Simulation summary

- SrZrO3 (space group Pnma): r²SCAN lattice parameter a 5.844 Å, unit cell dimension b 8.218 Å, length of lattice vector c 5.801 Å, D_calc 5.408 g/cm³, avg. NN distance r_NN 2.187 Å, mean separation ⟨d⟩ between strontium and its 8 closest neighbors 2.717 Å; vs measured: a = 5.817, b = 8.205, c = 5.796 Å (quoted experiment, on the paper's own axes), density = 5.45 g/cm³
- CuHgF5 (space group P-1), substitutional In impurity at the Hg site, 1 out of 4: PBEsol lattice parameter a 3.761 Å, unit cell dimension b 5.294 Å, length of lattice vector c 5.465 Å, average distance from the dopant site to its 6 nearest neighbors 2.092 Å, relative change in volume per atom -1.013 %